crystal; symmetry; expt.; functional; result
Rb2Li14Hf3O14; Immm; -; r²SCAN; electron effective mass 0.82 m0
Sr3Ga3SbSi2O14; P321; -; r²SCAN; "V_zz at the Sr nucleus 2.93 ×10²¹ V/m²; η_Q(Sr) 0.35; absolute value of the nuclear quadrupole coupling constant of strontium 21.6 MHz; highest Sr NQR frequency 3.57 MHz; V_zz at the Ga nucleus -6.58 ×10²¹ V/m²; η_Q(Ga) 0.11"
Y6MgS8; Fm-3m; -; r²SCAN; "shear modulus of elasticity 53.1 GPa; modulus of elasticity in tension 132 GPa; Poisson ratio 0.25; volumetric mass density 4.07 g/cm3; bulk modulus 87.0 GPa; A^U 1.0"
BaCu2Zn3; Cmcm; -; r²SCAN; "bandwidth of hyperbolic dispersion 0.00 eV; avg. Im ε_inter for λ from 800 to 2500 nm 51"
NaGaMo2O8; C2/c; -; r²SCAN; "convex hull distance ΔE_hull 1 meV per atom; cohesive energy per atom 5.30 eV atom⁻¹; volumetric mass density 3.95 g/cm3"
CrRh5Ga4; Pmmm; -; r²SCAN; "elastic constant C44 96.1 GPa; elastic constant C55 96.9 GPa; elastic constant C66 98.4 GPa"
Fe3Sn2Ge; P6/mmm; -; r²SCAN; "NN Fe–Fe separation 2.56 Å; Fe–Ge nearest-neighbor distance 2.56 Å; Fe–Sn nearest-neighbor distance 2.72 Å"
Cr; Im-3m; longitudinal speed of sound = 6.845 km/s, transverse speed of sound = 4.005 km/s (polycrystal, 293 K), Debye temperature = 630 K (low-temperature value); r²SCAN; "K/μ 0.88; longitudinal wave velocity 6.38 km s⁻¹; transverse sound velocity 4.29 km s⁻¹; Debye velocity 4.69 km s⁻¹; Θ_D 594 K; minimum lattice thermal conductivity 1.5 W/m·K"
TiP2; P4/nmm; -; r²SCAN; "mean Bader effective charge Q_B of Ti 1.51 e; mean Bader effective charge Q_B of P -0.76 e"
Ag5BiTe6; C2/m; -; HSE06; calculated band gap 0.00 eV
Hg4OF6; P63mc; -; r²SCAN; electron effective mass 0.24 m0
Ca3CoNb2O9; P21/c; -; r²SCAN+U; bulk modulus B_0 158 GPa